| Crystal | Space group | Case | Theory | Remark | Calculated Eg (direct) [eV] | experimental value |
|---|---|---|---|---|---|---|
| AgCl₃ | R3̄m | - | vdW-DF-cx | doubtful: it relaxed to a cell whose proportions differ from the given one's by over 8% | 0.265 | - |
| Ga5P2Sb3 | I-4m2 | - | HISS | - | 1.114 | GaP0.40Sb0.60 (alloy, zinc blende, F-43m): band gap = 1.04 eV (film, 300 K, spectroscopic ellipsometry) |
| CaWO4 | I41/a | +1.5% biaxial strain in the (001) plane | RS-DDH | - | 6.730 | - |
| GaBNAs | P6̄m2 | at 0.5 GPa | PBE0 | - | 1.295 | - |